Calculated properties

When a neutral Cl vacancy (1-fold site) in MnCl4 (P2/c) (30-atom cell) is calculated with DFT-r2SCAN, the theoretical widest gap near the Fermi level is 0.883 eV and the theoretical gap between filled and empty levels is 0.883 eV. When a neutral Zn vacancy (V(Zn)) (site 4 of 4) in Mg2S3Se3Zn4 (Cm, #8) (simulation box of 24 atoms) is calculated with AM05, the theoretical widest gap near the Fermi level is 2.003 eV and the theoretical gap between filled and empty levels is 0.000 eV. When Cd substituting for In in InGa3N4 (R3m) (1 in 4) is calculated with DFT-r2SCAN, the theoretical widest gap near the Fermi level is 0.852 eV and the theoretical gap between filled and empty levels is 0.000 eV. As measured, InGa3N4 (alloy, P63mc) has a band gap of 2.55 eV (film, 105 nm, 295 K, optical transmission). When Pb3O4 (Pbam) is calculated with PBE0, the theoretical widest gap near the Fermi level is 2.707 eV and the theoretical gap between filled and empty levels is 2.707 eV. In the lab, Pb3O4 (P42/mbc) shows a band gap of 2.1 eV (n-type).